Computed values

sudburyite (PdSb) in P63/mmc
functional: DFT-PBEsol
V/N: 20 Å^3/atom
experiment: volume 20.10 Å³/atom (diffraction)

3R-niobium diselenide
functional: PBE+D3(BJ)
a: 3.416 angstrom
c lattice constant: 18.57 angstrom
crystal density: 6.658 g/cm³
avg. NN distance rNN: 2.590 angstrom
average interlayer spacing: 6.190 angstrom
experiment: a = 3.45 Å (3R); NbSe2 (P63/mmc): density 6.3 g/cm³

lanthana in P-3m1, fluorine replacing oxygen (6-fold site), (0001)-oriented, in-plane biaxial strain of -1%, 1 of 18 sites doped
functional: DFT (LDA)
calculated max. energy gap near EF: 3.547 eV
calculated ε(lowest unoccupied) − ε(highest occupied): 0.000 eV
experiment: undoped La2O3 (P-3m1): band gap 6.0 eV

Li3InGa in R3m
functional: DFT-PBE
mean density of states in a window of roughly ±0.2 eV centred on EF: 0.209 states/eV per atom
Hill shear modulus: 25.84 GPa
modulus of elasticity (Hill average): 62.06 GPa
C11: 84.96 GPa
C12: 13.74 GPa
C13: 7.69 GPa

Si8GeC5Sn2 in P3m1
functional: MACE-MPA-0 (machine-learned potential)
remark: doubtful: the cell and its end members may not have kept one structure
energy of mixing ΔE_mix (reference states: Si4Ge3Sn and Si4C3Sn, both in space group P3m1): 37.22 meV per atom

tantalum nitride in P-6m2
functional: DFT (LDA)
mean density of states in a window of roughly ±0.2 eV centred on EF: 0.040 states/eV per atom

MoGe in P2_13, (001) surface plane, 7.4 Å thin film
functional: DFT-PBEsol
mean density of states in a window of roughly ±0.2 eV centred on EF: 0.695 states/eV per atom

Janus SnSSe, isolated sheet, thickness of 3 layers
functional: HSE06@PBE
remark: doubtful
valence band maximum below the vacuum level: 6.8 eV

Cs2Pb2Cl3IBr2 in Pmm2
functional: DFT (r2SCAN)
V/N: 41 Å^3/atom

L12 FeCu3 in Pm-3m
functional: DFT (r2SCAN)
remark: not the ground state; doubtful: it includes the strain energy of another functional's geometry
mixing energy relative to Fe and Cu in the Fm-3m structure: 33.12 meV per atom

TaNbRu2 in P4/mmm, (110) surface, 4.3 Å film
functional: PET-MAD-S 1.6 (machine-learned potential)
E_surf: 2.6 J/m2

ZrTiS6 in Pm
functional: DFT (LDA)
calculated bandgap: 0.4 eV

rhombohedral BiAlO3
functional: DFT-PBE
calculated min. direct gap: 3.047 eV

MgIn2As in Cm
functional: DFT-PBEsol
calculated bandgap: 0.0 eV

Mo2SSe3 in P2/m, sheet, 2 layers
functional: PBE+D3(BJ)
valence band maximum below the vacuum level: 5.4 eV

MoSi2-type Hf2Cu in I4/mmm, (001) surface, 11.0 Å film
functional: PET-OMAD-S (machine-learned potential)
E_surf: 2.3 J/m2